Calculated properties

crystal & space group & case & experiment & theory & remark & calculated band gap Eg [eV] \\
\hline
CrOCl & Pmmn & on the r2SCAN+U+rVV10 structure & band gap 2.8 eV & PBEsol+DMFT at 600 K, paramagnetic & - & 2.3 \\
rock-salt RbI & Fm-3m & on the r2SCAN+rVV10 structure & band gap 6.1 eV (rocksalt) & r2SCANh & - & 5.1 \\
calcite-type FeBO3 & R-3c & - & - & HSE06+D3 & D3 may have made this false & 3.7 \\
PbHfO3 & Pbam & - & band gap 3.4 eV (perovskite, optical measurement) & HSE06 & - & 3.9 \\
1T-ZrS2 & - & on the r2SCAN+rVV10 structure & band gap 1.7 eV & HSE06 with spin-orbit coupling & - & 1.7 \\
orthorhombic Ta2SrO6 & Pnma & - & band gap 4.4 eV (orthorhombic) & r2SCANh & - & 4.7 \\
α-Al2O3 & R-3c & - & band gap 9.0 eV (α (corundum), approximate value) & PBE0 & - & 8.9 \\
Cu12Sb4S13 & I-43m & - & - & r2SCANh & - & 0.0 \\
MgAl2O4 spinel & Fd-3m & - & - & HSE06 & - & 7.2 \\
chalcostibite CuSbS2 & - & on the r2SCAN+rVV10 structure & optical gap 1.4 eV (taken as an indirect edge, at an unstated temperature, by diffuse reflectance, on a powder) & mBJ & - & 1.1 \\
rhombohedral CsIO3 & R3m & on the r2SCAN structure & band gap 4.2 eV (powder) & QSGW & - & 6.6 \\
orthorhombic Ga2CoO4 & Imma & on the r2SCAN+U structure & Ga2CoO4 (spinel, Fd-3m): optical gap 3.55 eV (single crystal, pseudo-direct, optical absorption) & G0W0@r2SCAN & - & 2.2 \\
monoclinic SrSeO4 & P2_1/c & on the r2SCAN structure & - & HSE06 with spin-orbit coupling & - & 6.0 \\
wolframite TaInO4 & - & on the r2SCAN structure & - & r2SCANh & - & 5.1 \\
monoclinic SnBa2CsS4Cl & P2_1/c & on the r2SCAN+rVV10 structure & SnBa2CsS4Cl (α, monoclinic): band gap 2.6 eV & G0W0@HSE06 & - & 4.7 \\
monoclinic In6S7 & P2_1/m & on the r2SCAN structure & band gap 0.64 eV (single crystal, electrical conductivity and Hall coefficient against temperature) & evGW0 & - & 1.1 \\
tetragonal SnGa4Ba4Se12 & P-42_1c & on the r2SCAN+rVV10 structure & band gap 2.16 eV (tetragonal) & PBE0 & - & 3.1 \\
monoclinic NbF5 & C2/m & - & - & B3LYP & it relaxed far from the starting structure & 7.3 \\
monoclinic SrLiBO3 & P2_1/c & on the r2SCAN structure & SrLiBO3 (P21/c): optical gap 5.81 eV (powder, sol-gel phosphor host, Gd-doped samples studied, diffuse reflectance) & DD-RSH-CAM with spin-orbit coupling & - & 8.6 \\
calcium ferrite-type In2SrO4 & - & on the r2SCAN structure & band gap 3.6 eV (tunnel structure) & TASK & - & 3.6 \\
hexagonal Ga3Nd3Ge2O10S3 & P-62c & on the r2SCAN structure & - & an optimally tuned hybrid & 4f levels left out & 5.6 \\
Ba(N3)2 & P21/m & - & - & B3LYP & - & 5.4 \\
Cr2CoO4 spinel & - & - & band gap 2.5 eV (single crystal, 10 K, optical conductivity onset from reflectivity) & r2SCANh & - & 3.1 \\
FeAl2O4 & Fd-3m & - & - & BEEF-vdW & - & 0.1 \\